Pb2SeTe [Pmm2] by HISS -> atomic volume 32 A^3/atom
copper aluminum tin telluride CuAlSnTe4 [I-4, No. 82] by MACE-MPA-0 (machine-learned potential) -> atomic volume 32 A^3/atom
CdLi2SSeSiTe2 [Cm, No. 8] by SevenNet-0+D3(BJ) (machine-learned potential) -> atomic volume 25 A^3/atom
scandium hafnium nitride Sc2HfN3 [P-3m1, No. 164] by PBEsol -> atomic volume 11 A^3/atom
CrGeN2 [P63/mmc, No. 194] by HSE06 -> atomic volume 10 A^3/atom
InAlPSb [Pmm2] by PBEsol -> atomic volume 27 A^3/atom
Al2AsSb [P-4m2, No. 115], (001) biaxial strain, ε = +2.4% by HSE06 -> atomic volume 27 A^3/atom
zirconium tantalum germanide ZrTa3Ge2 [Fmm2, No. 42] by PET-OMat-S (machine-learned potential) -> atomic volume 18 A^3/atom
GeN4Sc2Zn [I-4, No. 82] by PET-MAD-S 1.6 (machine-learned potential) -> atomic volume 13 A^3/atom
TaNbC2 [Pmmn] by r²SCAN -> atomic volume 11 A^3/atom
AgAlSe4Si [I-4, No. 82], -2% [001] uniaxial strain by r²SCAN -> atomic volume 25 A^3/atom
indium aluminum gallium arsenide InAlGa2As4 [I-4, No. 82] by vdW-DF3-opt2 -> atomic volume 25 A^3/atom
chi-Co3W, (10-10) biaxial strain, ε = -1.5% by BEEF-vdW (remark: doubtful) -> atomic volume 11 A^3/atom [measured: unstrained Co3W (P63/mmc): volume = 11.69 Å³/atom (diffraction)]
intermetallic TaNiGa [F-43m, No. 216] by HSE06 -> atomic volume 15 A^3/atom
AlBGa3P5 [R3m, No. 160] by PET-MAD-S 1.6 (machine-learned potential) -> atomic volume 19 A^3/atom
silver bismuth gallium sulfide Ag2BiGaS4 [I-4, No. 82] by r²SCAN -> atomic volume 25 A^3/atom